When the silver lead phosphide AgPbP [R3m] is calculated with DFT (r2SCAN), the computed min. direct gap is 0.720 eV.
We ran TPSS on ordered Mg0.5Zn0.5O [Pmmn] (+0.75% biaxial strain in the (100) plane) and found that its computed min. direct gap is 2.885 eV. Measurements on Mg0.5Zn0.5O (alloy, P63mc) find a band gap of 4.5 eV (film).